Simulation summary

| Formula | Symmetry | Theory | Result | lab value |
|---|---|---|---|---|
| Ca2FeIrO6 | C2/m | r²SCAN | volume per atom 11 Å³/atom | - |
| LuInS2 | R-3m | r2SCAN+rVV10 | crystallographic density Dx 6.09 g/cm3; E_hull (compound itself excluded from the hull) 51 meV atom⁻¹; cohesive energy of the solid 4.93 eV atom⁻¹ | - |
| cubic CoO | Fm-3m | r2SCANh | calculated energy band gap 2.6 eV | - |
| Na8Li25F33 | I4/mmm | r2SCAN+rVV10 | formation energy per atom -3.1 eV atom⁻¹ | - |
| Mg2As2O7 | Cm | r2SCAN+rVV10 | crystallographic density Dx 3.92 g/cm3; E_hull (compound itself excluded from the hull) 169 meV atom⁻¹; cohesive energy of the solid 4.63 eV atom⁻¹ | Mg2As2O7 (thortveitite type, C2/m): density = 3.982 g/cm³ (directly measured density) |
| NaNbO2 | P63/mmc | PET-MAD, harmonic (on a structure that the potential relaxed and DFT didn't) | lowest zone-center optical phonon frequency (MLIP, imaginary shown as negative) 39 cm-1; MLIP highest zone-center phonon frequency without the non-analytical correction 656 cm-1; lowest phonon frequency at cell-doubling wavevectors from a machine-learning potential (negative if imaginary) 23 cm-1; MLIP minimum phonon frequency ω_min (negative if imaginary, otherwise 0) 0 cm-1; highest phonon frequency from a machine-learned interatomic potential 656 cm-1; average phonon frequency from a machine-learning interatomic potential 346 cm-1 | - |
| TaWS | P4/nmm | GGA-PBE | net magnetic moment μ 0.0 μ_B/atom | - |
| LiReO4 | R-3 | r2SCAN+rVV10 | volume per atom 17 Å³/atom | LiReO4 (P-1): volume = 14.47 Å³/atom (diffraction) |
| PbSiO3 | R3m | r²SCAN | net magnetic moment μ 0.0 μ_B/atom | - |
| Ba3Nb2Tc2O12 | Amm2 | r²SCAN | formation energy per atom -2.7 eV atom⁻¹ | - |
| Li2CdSiO4 | Pmn21 | GGA-PBE | net magnetic moment μ 0.0 μ_B/atom | - |
| ReFe3Si2 | P-3m1 | r²SCAN | net magnetic moment μ 0.0 μ_B/atom | - |